Computed values

| Crystal | Space group | Case | Theory | Remark | Result | experimental value |
|---|---|---|---|---|---|---|
| trigonal TiSi3C4 | P3m1, no. 156 | - | HSE06 hybrid DFT | - | calculated smallest direct gap 2.183 eV | - |
| ZrTi2TaN4 | R3m | - | PET-OMAD-S (machine-learned potential) | - | lowest optical phonon at the zone centre (negative if imaginary) 109.5 cm⁻¹ | - |
| trigonal KSrRhF6 | P312, no. 149 | +1.5% biaxial (11-20) strain at constant perpendicular cell length | HSE06 hybrid DFT | - | calculated smallest direct gap 4.497 eV | - |
| tetragonal WGe2 | I4/mmm, no. 139 | - | HSE06 hybrid DFT | without LO-TO splitting | highest zone-center phonon frequency 283 cm-1 | - |
| orthorhombic ordered Mg0.2Cd0.8Se0.2Te0.8 | Imm2, no. 44 | - | AM05 | - | formation energy -0.45 eV/atom | - |
| cubic TiCuZnIn | F-43m, no. 216 | - | GGA-PBEsol | - | phonon-limited resistivity at 300 K 27.1 μΩ cm | - |
| monoclinic ordered Hf0.5Ti0.5Se2 | P2/m, no. 10 | +1% (100) biaxial strain | r²SCAN+D3(BJ) | - | volume 23.9 Å³/atom | - |
| Ba2In2O5 | Ima2 | - | HSE06 hybrid DFT | - | calculated smallest direct gap 2.192 eV | optical gap = 2.94 eV (at an unstated temperature, by diffuse reflectance spectroscopy, on a polycrystal) |